| crystal | space group | functional | result | observed |
|---|---|---|---|---|
| nantokite (copper monochloride) | - | PBE | harmonic average of the effective mass of holes over crystal directions 0.810 m0 | hole mass 2 m_e (experimental value from a literature table) |
| Al₂NP | P3m1 | SevenNet-0 (machine-learned potential) | Voigt–Reuss–Hill shear modulus 34.82 GPa; aggregate Young's modulus Y (VRH) 92.53 GPa; stiffness matrix element C11 103.5 GPa; stiffness matrix element C12 49.96 GPa; stiffness matrix element C13 93.74 GPa; stiffness matrix element C33 265.9 GPa | - |